DFT results

Ti2CoNi2Si10 in No. 166, neutral missing Ni atom, 45-atom supercell, referenced to the pure elements by PBEsol → formation energy E_f 2.50 eV
ScHfTaO6 in P42nm, (100) surface, 7.2 Å film by LDA (remark: doubtful: it includes the strain energy of another functional's geometry) → surface energy γ 1.56 J m-2
TiMo2Al in F-43m, (110) surface, 11.0 Å film by PBEsol → electronic DOS in a window of about ±0.2 eV centered on the Fermi energy 0.737 states/eV per atom
TaMo4CN4 in No. 156, neutral Ta antisite on the Mo site (site 1 of 4), 40-atom supercell by vdW-DF3-opt2 → electronic DOS in a window of about ±0.4 eV centered on the Fermi energy 0.386 states/eV per atom
HfNb2Si2 in No. 127 by PET-OMat-S (machine-learned potential) → VRH shear modulus G 100.2 GPa, Young's modulus E in the Hill approximation 251.8 GPa, stiffness matrix element C11 316.3 GPa, stiffness matrix element C12 97.26 GPa, stiffness matrix element C13 110.6 GPa, stiffness matrix element C33 285.0 GPa
V2RhGa (100) surface in No. 139, 6.2 Å slab by HSE06 → calculated E_g 0.00 eV
Cs2Ga2As2O, (110) film, ≈8-Å-thick layer, indices in the ordered crystal's lattice basis by HSE06 → E_vac − E_CBM 1.44 eV
Sc2CuAuGa2 in Pmc21 by TM → electronic DOS in a window of about ±0.4 eV centered on the Fermi energy 0.539 states/eV per atom
Na3LuCl6 in R-3, (10-10) surface, 8.1 Å film by r2SCAN (remark: doubtful: it includes the strain energy of another functional's geometry) → surface energy γ 0.29 J m-2
Sc6Pb2S in No. 164 by LDA (VWN) → electronic DOS in a window of about ±0.4 eV centered on the Fermi energy 1.208 states/eV per atom
Zr2N2Se in No. 194, N-site Si, site fraction 1/16 by PBEsol → ΔE_sub 6.08 eV
CaCoMnGe2 in I-4m2 by GAM (remark: doubtful: it includes the strain energy of another functional's geometry) → ΔH_f 0.00 eV per atom
Zn3In (110) surface in No. 63, 9.7 Å slab by LDA → WF 4.25 eV
ilmenite-type ZnSiO3 in R-3, Cr substituting for Si, 1 in 8 by PBEsol → total spin moment per cell 2.001 μ_B, maximum local spin moment 1.961 μ_B
iron tetranitride (FeN4) in No. 2, N-site As (3-fold site), site fraction 1/28 by PBEsol (remark: doubtful: two programs disagree under PBEsol) → spin polarisation near the Fermi level -3.43 %, total spin moment per cell 0.553 μ_B
wurtz-stannite MgCu2SiS4, Cu-site Ag, 25% Ag doping by sX-LDA → calculated largest gap near E_F 2.808 eV, calculated energy separation between the highest filled and lowest empty states 2.808 eV [experimental value: undoped MgCu2SiS4 (Pmn21): band gap 3.2 eV (powder, UV/Vis/NIR diffuse reflectance)]
strontium metavanadate (SrV2O6) in No. 15, (001)-oriented surface, 11.2 Å slab by r2SCAN → E_vac − E_CBM 3.83 eV
Os4Ga in No. 87 by MACE-MPA-0 (machine-learned potential) → ΔH_f 0.22 eV per atom
TiTa2NbMo4 (11-20) surface in No. 166, 11.3 Å slab by r²SCAN+SOC → WF 4.63 eV
Bi2Te3, neutral Te vacancy (site 3 of 3) in a sheet, 30-atom cell by r2SCAN → out-of-plane distance between the outermost atoms 6.567 Å, mean outward displacement of first-shell atoms from the defect site -0.135 Å, largest displacement of a host atom 0.243 Å
NbW4S8Se2 in No. 8, sheet, 1-layer by r2SCAN (remark: doubtful: it includes the strain energy of another functional's geometry) → ΔH_f -0.91 eV per atom
Cu5Sb, (010) film, approximately 8 Å thick, with As on the outermost Sb sites by HSE06 (remark: doubtful) → electronic DOS in a window of about ±0.2 eV centered on the Fermi energy 0.162 states/eV per atom
gamma-TeO2 in P212121 by r2SCAN → calculated largest gap near E_F 3.489 eV, calculated energy separation between the highest filled and lowest empty states 3.489 eV [experimental value: TeO2 (amorphous): optical gap 3.79 eV (UV optical absorption)]
Sr2In2O5 in No. 12 by HSE06 → calculated lowest direct band-gap energy E_dir 3.489 eV